Calculated properties

2H delafossite YCuO2, silicon substituting for copper, dopant: Si, 12.5% by HSE06 (remark: doubtful) -> calculated widest DOS gap near the Fermi level EF 0.841 eV [expt.: undoped YCuO2 (phase not stated): optical gap 3.5 eV]
Sr3CaHf4O12 [Pm, no. 6], lutetium substituting for hafnium (site 2 of 2), 1 in every 8 substituted by r2SCAN+rVV10 -> calculated widest DOS gap near the Fermi level EF 4.697 eV, calculated occupied-unoccupied gap 0.000 eV
tetragonal scheelite bismuth orthovanadate, nickel substituting for bismuth, 1 in every 4 substituted by RS-DDH (remark: doubtful: the moment doesn't fit the electron count, so bands are partly filled on this k-mesh) -> calculated widest DOS gap near the Fermi level EF 2.732 eV, calculated occupied-unoccupied gap 0.000 eV, net spin magnetization integrated over the cell 2.25 μ_B, maximum atom-resolved spin moment 1.718 μ_B
CdInAlSe4 [I-4, no. 82], sulfur substituting for selenium, 1 in every 20 substituted by PBEsol -> calculated widest DOS gap near the Fermi level EF 1.356 eV, calculated occupied-unoccupied gap 1.356 eV
Ba3NiO4 [R-3c], Ir substituting for Ni, 1 in 4 by HSE06 (remark: doubtful) -> calculated widest DOS gap near the Fermi level EF 1.163 eV
Mo3S5Se [P3m1] by DD-r2SCANH -> calculated widest DOS gap near the Fermi level EF 0.997 eV, calculated occupied-unoccupied gap 0.997 eV
Pb2Sn2SeTe3 [P1, no. 1], antimony substituting for selenium, 1 in every 4 substituted by optPBE-vdW -> calculated widest DOS gap near the Fermi level EF 0.401 eV, calculated occupied-unoccupied gap 0.000 eV
Cd7HgS2Se6 [P3m1], neutral Hg-on-S antisite (next to 3 Cd and 1 Hg), 32-atom cell by HSE06 -> calculated widest DOS gap near the Fermi level EF 1.558 eV, net spin magnetization integrated over the cell 0.000 μ_B, maximum atom-resolved spin moment 0.000 μ_B
4H-carborundum, titanium substituting for silicon (site 1 of 2), dopant: Ti, 25% by r2SCAN -> calculated widest DOS gap near the Fermi level EF 1.301 eV, calculated occupied-unoccupied gap 1.301 eV [expt.: undoped SiC (4H, P63mc): band gap 3.25 eV (298 K)]
RaCoO6At [P312], neutral Cu interstitial, 27-atom cell by HSE06 -> calculated widest DOS gap near the Fermi level EF 1.436 eV, calculated occupied-unoccupied gap 0.080 eV, net spin magnetization integrated over the cell 1 μ_B, maximum atom-resolved spin moment 0.075 μ_B
Hf3TiS7Se [Cm, no. 8] by HSE06+D3(BJ) -> calculated widest DOS gap near the Fermi level EF 1.225 eV, calculated occupied-unoccupied gap 1.225 eV
Li2CdSiS4 [I-4, no. 82], vanadium substituting for silicon, 1 in every 4 substituted by HSE06 (remark: doubtful) -> calculated widest DOS gap near the Fermi level EF 1.920 eV [expt.: undoped Li2CdSiS4 (Pmn21): band gap 3.76 eV]